Simulation summary

Formula  Symmetry  System  Method  Remark  Result  experiment
LiCa2Zn  Pmma  -  DFT (r2SCAN)  -  formation energy -0.10 eV per atom  -
NaC2O2  Immm  -  hybrid DFT (HSE06)  -  calculated least direct gap 3.89 eV; density 2.02 g/cm³  -
FeMo2O4  I41/amd  -  r²SCAN+U  -  largest atomic moment 3.37 μB; magnetisation 0.00 T; lead of parallel spins over the best other order -167 meV per magnetic atom  -
CoMn2Br6  Pnnm  -  r²SCAN+U  -  formation energy -1.03 eV per atom  -
P4Br3Cl11  R3  -  r²SCAN+D4  -  formation energy -0.70 eV per atom  -
Th3Ni3Bi4  I-43d  NSP calculation  DFT-PBE  -  density 11.92 g/cm³; cohesive energy 4.98 eV/atom  -
Zr3Ir  Pm-3n  -  DFT (r2SCAN)  -  volume 19.7 Å³ per atom  Zr3Ir (I-42m): volume = 20.59 Å³/atom (diffraction)
Mg3NiO4  P4/mmm  -  r²SCAN+U+rVV10  -  magnetic moment 0.00 μB per atom  -
LaMoO3  Pnma  -  r²SCAN with spin-orbit coupling  -  canting angle 1.32 °; weak moment per magnetic atom 0.056 μB  -
Zr2RuIn8  P4/mmm  -  DFT (r2SCAN)  -  density 8.27 g/cm³; energy above competing phases 48 meV/atom; cohesive energy 3.62 eV/atom; states at Fermi level 0.46 per eV per atom  -
AuIn2SnP3  P3m1  -  r²SCAN+rVV10  -  bulk modulus 64 GPa  -
Fe3Al2Ge  P6/mmm  -  DFT (r2SCAN)  the magnetic order is undecided  largest atomic moment 2.08 μB; magnetisation 0.75 T; size of the spin polarisation at Fermi level 15 %; lead of parallel spins over the best other order -0.2 meV per magnetic atom  -
Mg2Co3O5  P-1  -  r²SCAN+U  -  calculated band gap 2.78 eV  -
YMgB8  Cmmm  -  DFT (r2SCAN)  -  density 3.35 g/cm³; energy above competing phases 62 meV/atom; cohesive energy 5.89 eV/atom; states at Fermi level 0.11 per eV per atom  -
Th4Ir5Pd3  Pmmm  -  DFT (r2SCAN)  -  magnetic moment 0.00 μB per atom  -
tungsten tetrachloride  Fdd2  -  r²SCAN+U+rVV10  -  largest altermagnetic splitting 0.27 eV; mean altermagnetic splitting 0.055 eV; lead of the best altermagnetic order over the best other 4.1 meV per magnetic atom  -